DFT results

We ran DFT (PBEsol) on In2GaAlO6 [R3] and found that its computed Eg (direct) is 2.323 eV.

When Li2SnWS6 [R3] is calculated with DFT (PBEsol), the computed Eg (direct) is 0.558 eV.

When W3MoS4Se4 [Pm] (+0.75% uniaxial strain along [010]) is calculated with DFT-LDA (remark: doubtful), the electron effective mass m* is 0.65 m_e.

When Ag2AlBC2 [P-6m2] is calculated with MACE-MPA-0 (machine-learned potential) (remark: doubtful: it relaxed to a cell whose proportions differ from the given one's by over 8%), the formation energy from the elements is 0.76 eV/atom.

When MoP (P-6m2) is measured, the highest zone-centre phonon is 409 cm⁻¹ (single crystal, Raman at room temperature). When MoP [P6_3/mmc] is calculated with DFT (PBEsol) (remark: without LO-TO splitting), the highest phonon wavenumber at q = 0 (without LO–TO splitting) is 462 cm⁻¹.

Experimentally, AlN (P63mc) has a volume of 10.43 Å³/atom (diffraction). When zinc-blende AlN is calculated with PET-OMAD-S (machine-learned potential), the volume per atom is 10.5 Å³ per atom.

We ran HSE06@PBE on In2SeS [Pmn2_1] and found that its computed E_gap is 1.19 eV.

We ran optB88-vdW on HfPtS2Se2 [P2/m] and found that its formation energy from the elements is -1.00 eV/atom.

When KSn2Cl5 [I4/mcm] is calculated with DFT (PBE), the computed Eg (direct) is 3.130 eV.

Experiment gives unstrained SiC (R3m) a volume of 10.36 Å³/atom (diffraction). When rock-salt SiC (+2% biaxial strain in the (001) plane) is calculated with DFT (PBE), the volume per atom is 8.5 Å³ per atom.

When HfAlC2 [P4/mmm] is calculated with DFT (PBE), the Debye temperature from elastic wave velocities is 527.9 K.

We ran DFT (PBE) on an atomically thin sheet of WTeSe (+0.75% biaxial strain in its plane) and found that its ΔE vs. the undeformed cell is 1.419 meV atom⁻¹ and its mean in-plane stress (σxx + σyy)/2 (negative in compression) is 0.896 N/m.

When RuO2 (P42/mnm) at ambient pressure is measured, the band gap is 0 eV (a metal, no gap). When fluorite-type RuO2 (at 3 GPa) is calculated with DFT (PBEsol), the computed E_gap is 0.63 eV.

When LiOH [P4/nmm] (-0.8% uniaxial strain along [110]) is calculated with GW (G0W0 from PBE), the computed Eg (direct) is 7.468 eV.

When unstrained Ta2O5 (phase not stated) is measured, the band gap is 3.9 eV. When Ta2O5 [Pmm2] (+1.5% shear strain between [001] and [100]) is calculated with HSE06@PBE, the computed E_gap is 3.85 eV.

We ran DFT (PBE) on Ga2AlAs2Sb [I-4m2] (+0.5% biaxial strain in the (001) plane) and found that its ΔE vs. the undeformed cell is 0.348 meV atom⁻¹ and its average in-plane stress (σxx + σyy)/2 (tensile > 0) is 0.471 GPa.